First-principles data

DFT-LDA predicts that TaNb₃N₄ (No. 187) ((10-10) biaxial strain, ε = +1.5%) has a mean atomic volume of 10.5 Å3/atom.
GGA-PBEsol gives Pb₄S₃Se (No. 65) a mean atomic volume of 26.4 Å3/atom.
GFN1-xTB (tight binding) gives 2H-aluminum phosphide (+1% [1-100] uniaxial strain) a mean atomic volume of 21.6 Å3/atom.
r²SCAN gives YNbO4 (P-4m2) (at 10 GPa) a mean atomic volume of 10.9 Å3/atom. When YNbO4 (C2/c) at ambient pressure is measured, the volume is 12.36 Å³/atom (diffraction).
GGA-PBEsol predicts that Sc₄InN₅ (No. 71) ((001) biaxial strain, ε = +3%) has a mean atomic volume of 12.0 Å3/atom.
GGA-PBE gives CaCdAsBr (No. 25) (P = 1 GPa) a mean atomic volume of 34.4 Å3/atom.
GGA-PBEsol predicts that Sr5Si3 (I4/mcm) (+1.5% biaxial strain in the (001) plane) has a mean atomic volume of 31.6 Å3/atom. As measured, unstrained Sr5Si3 (I4/mcm) has a volume of 32.17 Å³/atom (298 K, diffraction).
GFN1-xTB (tight binding) predicts that CoNi₃Si₈ (No. 65) (-2% [001] uniaxial strain) has a mean atomic volume of 14.6 Å3/atom.
GGA-PBEsol predicts that ZrTa₃WC₅ (No. 8) ((010) biaxial strain, ε = +0.75%) has a mean atomic volume of 11.2 Å3/atom.
MACE-MPA-0 (machine-learned potential) predicts that La₃FeAl₂O₉ (No. 65) has a mean atomic volume of 11.5 Å3/atom.
r²SCAN predicts that GeSc₂SeTe₃ (No. 44) (-0.8% [010] uniaxial strain) has a mean atomic volume of 27.8 Å3/atom.
PET-OMAD-S (machine-learned potential) gives YSc₂In₂N₅ (No. 166) a mean atomic volume of 12.3 Å3/atom.
GGA-PBE predicts that TiTaAlC (No. 164) (P-3m1 configuration, 17% heteroatomic pairs) has a mean atomic volume of 14.2 Å3/atom.
GGA-PBEsol gives Ba₂LaTaO₆ (No. 148) a mean atomic volume of 15.9 Å3/atom.
rSCAN gives InScO₃ (No. 12) a mean atomic volume of 12.7 Å3/atom.
GGA-PBEsol gives Pb₂TiSnO₆ (No. 87) a mean atomic volume of 12.7 Å3/atom.
PW91 gives InGaPAs (No. 160) a mean atomic volume of 25.1 Å3/atom.
GGA-PBEsol predicts that cobalt aluminate spinel ((001) biaxial strain, ε = +2.4%) has a mean atomic volume of 9.6 Å3/atom.
CHGNet 0.3.0+D3(BJ) (machine-learned potential) gives KMgNiO6I (P312) (+3.6% biaxial strain in the (0001) plane) a mean atomic volume of 15.9 Å3/atom.
GGA-PBEsol gives Mg₃Cd₄SeTe₆ (No. 8) ((001) biaxial strain, ε = +2%) a mean atomic volume of 33.1 Å3/atom.
DFT-LDA gives LiLa4CuO8 (Cmmm) (+1.6% uniaxial strain along [100]) a mean atomic volume of 12.5 Å3/atom. Measurements on unstrained LiLa4CuO8 (Cmmm) find a volume of 12.96 Å³/atom (diffraction).
DFT-LDA gives ZrTi₃N₄ (No. 12) a mean atomic volume of 9.8 Å3/atom.
GGA-PBEsol gives WReO₆ (No. 123) ((001) biaxial strain, ε = -1.2%) a mean atomic volume of 13.3 Å3/atom.
GGA-PBEsol predicts that wurtzite indium nitride (No. 186) has a mean atomic volume of 15.9 Å3/atom. Experimentally, it has a volume of 15.39 Å³/atom (diffraction).
GGA-PBE predicts that PtAg₃ (No. 221) has a mean atomic volume of 17.1 Å3/atom.
GGA-PBEsol gives RhAl (P3m1) a mean atomic volume of 14.2 Å3/atom.
MEAM (force field) gives MnFe₂Ni₃ (No. 47) a mean atomic volume of 11.6 Å3/atom.
PET-OMat-S (machine-learned potential) predicts that InAlSb₂ (No. 156) has a mean atomic volume of 33.3 Å3/atom.
PET-OMAD-S (machine-learned potential) gives PdAuSn₈ (No. 21) ((001) biaxial strain, ε = +2%) a mean atomic volume of 24.6 Å3/atom.
MACE-MPA-0 (machine-learned potential) predicts that VTaO4 (I-4m2) (-2% biaxial strain in the (110) plane) has a mean atomic volume of 12.6 Å3/atom.
GGA-PBEsol gives cubic cesium lead chloride a mean atomic volume of 35.4 Å3/atom. Experiment gives it a volume of 35.22 Å³/atom (diffraction).
MACE-MPA-0 (machine-learned potential) predicts that MnMo₃P₄ (No. 187) (P = 5 GPa) has a mean atomic volume of 13.4 Å3/atom.